Benchmark for antiperovskite Li3SH

Lattice constant a
- calculated, PBEsol: 3.765 Å
- experiment: 3.852 Å (cubic antiperovskite, 300 K, synchrotron powder XRD)